Computed values

Task: estimate the HSE06 result for La3GaTe2 (Fddd).
Answer: mean atomic volume 33.3 Å³/atom

Q: What does HSE06+D3 give for ordered Hg0.2Cd0.8Se (R3m)?
A: The mean atomic volume is 27.8 Å³/atom.

Task: estimate the r²SCAN result for AgHg2AlTe4 (I-42m).
Answer: mean atomic volume 33.0 Å³/atom

Task: estimate the r2SCAN+rVV10 result for InYTe2 (R-3m).
Answer: mean atomic volume 33.2 Å³/atom

Task: estimate the r²SCAN result for Tc4Al3 (I4/mmm).
Answer: mean atomic volume 13.9 Å³/atom

Q: What does r2SCAN+rVV10 give for Nb2Te9 (P-1)?
A: The mean atomic volume is 32.9 Å³/atom.

Task: estimate the r2SCAN+rVV10 result for MgSrBaAs2 (Cmc2_1).
Answer: mean atomic volume 30.1 Å³/atom

Task: estimate the PBEsol result for Zr5Sb3O (P6_3/mcm).
Answer: mean atomic volume 19.0 Å³/atom

Task: estimate the HSEsol result for HgMg2Te3 (Imm2).
Answer: mean atomic volume 33.3 Å³/atom

Task: estimate the r²SCAN result for Y2Sr2O5 (Pbam).
Answer: mean atomic volume 16.7 Å³/atom

Task: estimate the r2SCAN+rVV10 result for YTeSe (Cmcm).
Answer: mean atomic volume 30.6 Å³/atom

Task: estimate the r²SCAN result for Ga3Ca2Ge (Pmm2).
Answer: mean atomic volume 22.6 Å³/atom

Q: What does r2SCAN+rVV10 give for Pm4HgS2 (Cmcm)?
A: The mean atomic volume is 26.8 Å³/atom.

Q: What does r2SCAN+rVV10 give for Sn4In2NiEr2 (Cmmm)?
A: The mean atomic volume is 23.2 Å³/atom.

Task: estimate the PBE0 result for pyrochlore Ti2Y2O7.
Answer: mean atomic volume 11.6 Å³/atom
In experiments on it, the volume is 11.70 Å³/atom (293 K, diffraction).

Q: What does r2SCAN+rVV10 give for YNaAs4O12 (C2/c)?
A: The mean atomic volume is 13.2 Å³/atom.

Task: estimate the HSE06 result for TmCa2SbO6 (P2_1/c).
Answer: mean atomic volume 12.8 Å³/atom

Q: What does r²SCAN give for AlZn2AgO4 (I-42m)?
A: The mean atomic volume is 12.1 Å³/atom.

Q: What does r2SCAN+rVV10 give for Zn2V (I4/mmm)?
A: The mean atomic volume is 13.6 Å³/atom.

Task: estimate the rev-vdW-DF2 result for InSbS (Pnma).
Answer: mean atomic volume 28.5 Å³/atom

Q: What does r²SCAN give for Tm2SiO5 (P2_1/c)?
A: The mean atomic volume is 12.1 Å³/atom.
As measured, Tm2SiO5 (P21/c) has a volume of 12.20 Å³/atom (diffraction).

Task: estimate the r²SCAN result for HfGe (Cmcm).
Answer: mean atomic volume 18.1 Å³/atom

Task: estimate the r2SCAN0 result for Dy2Ti2O7 (Fd-3m).
Answer: mean atomic volume 11.5 Å³/atom

Q: What does r2SCAN+rVV10 give for GeTe2 (P-3m1)?
A: The mean atomic volume is 27.2 Å³/atom.